Computed values

When CdMg2ZnSe2Te2 in Cmm2 is calculated with DFT-PBE, the speed of sound (longitudinal, polycrystalline) is 3.752 km/s, the transverse wave speed cT in a polycrystalline solid is 1.889 km/s and the Debye temperature from elastic constants is 202.9 K.
We ran DFT (LDA) on Te substituting for P in TiAgZn3P4 in P-43m (1 in 16) (remark: doubtful) and found that its mean density of states in a window of roughly ±0.4 eV centred on EF is 0.316 states/eV per atom.
We ran DFT-PBE on GeSi₂(110) surface in C2/m (film thickness: 11.1 Å, termination: H) and found that its computed direct gap Eg,dir is 1.573 eV.
We ran DFT (LDA) on a V(Li)[0] center in orthorhombic LiTiPO₅ (32-atom host supercell) and found that its average outward movement of the atoms coordinating the defect site is 0.097 Å and its maximum displacement of a host atom from its unrelaxed position is 0.143 Å.
When an isolated sheet of 3R-MoSSe in R3m (3 monolayers) is calculated with PBE+D3(BJ), the reciprocal of the direction-averaged inverse hole effective mass is 0.965 m₀.
When NiAl₃(010) surface in P2₁/m (4.3-Å-thick slab) is calculated with DFT-PBEsol, the electron work function is 4.5 eV.
When the (100) surface of SrZnNF in P4/nmm (7.3 Å film) is calculated with AM05, the surface energy γ is 0.9 J m-2.
We ran DFT-PBE on a neutral Sb-on-In antisite in InSbTe3 in P-1 (30-atom cell, from the pure elements) and found that its ΔEf is 0.4 eV.
When a Zn(Ga) center in GaTe in P-3m1 (1 of 18 replaced) is calculated with DFT-PBE, the mean density of states in a window of roughly ±0.4 eV centred on EF is 0.298 states/eV per atom.
When half-Heusler TiPtSn in F-43m is calculated with DFT-PBEsol, the a is 6.154 Å, the mass density is 10.31 g/cm³, the avg. NN distance rNN is 2.665 Å and the average distance between Sn and its 4 nearest neighbours is 2.665 Å. Measurements on it find a = 6.16 Å (diffraction).
When AlB2-type MoB₂(11-20) surface (7.6-Å-thick slab) is calculated with DFT-PBEsol, the electron work function is 5.3 eV.
We ran DFT-PBEsol on NiO(101) surface in P4₂/mmc (9.7-Å-thick slab) and found that its avg. NN distance rNN is 1.831 Å, its distance between the top and bottom atomic planes of the slab is 8.400 Å and its minimum nearest-neighbour distance is 1.766 Å.
When Ge2Al2S5 in P-3m1 is calculated with rev-vdW-DF2, the V/N is 19 Å3/atom.
We ran DFT-PBE on TiWC(11-20) surface in P3m1 (7.5-Å-thick slab) (remark: doubtful: it includes the strain energy of another functional's geometry) and found that its surface energy γ is 3.3 J m-2.
When a neutral O interstitial in HfSnSSe3 in P3m1 (24-atom cell, from the pure elements) is calculated with DFT (LDA) (remark: doubtful: it includes the strain energy of another functional's geometry), the ΔEf is -2.1 eV.
We ran DFT-PBEsol on Cs₂NiO₂(110) surface in I4/mmm (12.3-Å-thick slab) and found that its highest spin magnetic moment among all atomic sites is 1.189 μB.
We ran DFT (LDA) on an isolated sheet of MoWReS₅Se (remark: doubtful) and found that its mean density of states in a window of roughly ±0.4 eV centred on EF is 0.453 states/eV per atom.
We ran DFT-PBE on SrPb3 in Pm-3m and found that its a is 5.055 Å, its mass density is 9.115 g/cm³, its avg. NN distance rNN is 3.575 Å and its average distance between Pb and its 12 nearest neighbours is 3.575 Å.
We ran DFT-PBEsol on La₃PTe₂(110) surface in I4/mmm (6.3-Å-thick slab) and found that its DOS at EF is 0.655 states/eV per atom.
We ran DFT-PBEsol on Be₂Mn(10-10) surface in P6₃/mmc (3.6-Å-thick slab) (remark: doubtful) and found that its computed VBM–CBM gap is 0.0 eV.
We ran DFT-PBEsol on an Al(Si) center in Hf₂CSi in Pmn2₁ (1 of 8 replaced) and found that its a is 3.181 Å, its cell parameter along the b axis is 7.119 Å, its unit cell dimension c is 5.403 Å, its average distance from the impurity site to the 9 nearest atoms is 2.750 Å and its change in cell volume per atom is -0.960 %.
We ran rigid-ion Morse (force field) on rutile GeO₂ and found that its V/N is 9 Å3/atom. Experiment gives GeO2 (P42/mnm) a volume of 9.23 Å³/atom (diffraction).
We ran DFT-r2SCAN on Cu₂PdSn(010) surface in P2₁/m (4.4-Å-thick slab) and found that its avg. NN distance rNN is 2.595 Å, its distance between the top and bottom atomic planes of the slab is 2.606 Å and its minimum nearest-neighbour distance is 2.519 Å.
When Mg₂ZnO₃(001) surface in C2/m (5.7-Å-thick slab) is calculated with vdW-DF-C09, the computed direct gap Eg,dir is 2.369 eV.